DFT results

Within r2SCAN+D4, the (10-11) surface of strontium zinc antimonide (SrZn2Sb2) (P-3m1) (6.9 Å film) is found to have a calculated band gap of 0.78 eV. As measured, bulk SrZn2Sb2 (P-3m1) has a band gap of 0.27 eV (polycrystal, thermal gap from the Seebeck maximum).
Within DFT (PBE), a neutral F_i center in Si3C2 (R-3m) (40-atom cell, Si-rich) is found to have a defect formation energy of -0.48 eV.
Within DFT (LDA), W4BO (100) (I-4m2) (8.7 Å film) is found to have a density of states within about 0.2 eV of the Fermi level of 0.540 states/eV per atom.
A neutral V_As center (next to 4 In) in In5GaP4As2 (P1) (24-atom cell) was studied in DFT (PBEsol) (remark: doubtful), where its net spin moment of the cell equals 0.186 μB and its largest spin moment on one atom equals 0.022 μB.